With DFT (r2SCAN), we obtain for 4H-SiC an atomic volume of 10.3 A^3/atom. Experiment gives SiC (R3m) a volume of 10.36 Å³/atom (diffraction).
Calculations on chalcopyrite CuAlSe2 (space group I-42d) with hybrid DFT (HSE06) yield a calculated band gap E_g of 2.33 eV. As measured, CuAlSe2 (I-42d) has a band gap of 2.67 eV (chalcopyrite).
Calculations on Cr3Si-type Ti₃Pt with DFT (r2SCAN) yield a calculated band gap E_g of 0.00 eV. Experimentally, it has a band gap of 0 eV (A15, a metal, no gap).
With DFT (r2SCAN), we obtain for Ti₅Sn₃ (space group P6₃/mcm, no. 193) an atomic volume of 19.0 A^3/atom. As measured, Ti5Sn3 (P63/mcm) has a volume of 19.13 Å³/atom (diffraction).
Calculations on CuNi₂O₄ (space group Fd3̄m, no. 227) (double counting: fixed, bands: pbesol, kelvin: 600) with PBEsol+DMFT at 600 K with a fixed double counting, paramagnetic yield an E_g (DMFT, paramagnetic) of 0.0 eV, a m*/m_band (DMFT) of 2.13, a DMFT Sommerfeld coefficient per mole of formula units of 27.3 mJ/(mol K²), a largest long-time local moment (z component, paramagnetic DMFT) of 0.63 μ_B and a largest instantaneous local magnetic moment along one axis from DMFT of 1.39 μ_B.
With DFT (r2SCAN), we obtain for HgZn₃Te₄ (110) (space group Pmn2₁, no. 31) a γ_surf of 0.22 J m-2.
With DFT (r2SCAN), we obtain for Mg₂TeSe (space group R3m, no. 160) an incompressibility of 42 GPa.
With r²SCAN+rVV10, we obtain for HgIn2Se4 (space group I-4) a magnetization M of 0.00 μB per atom.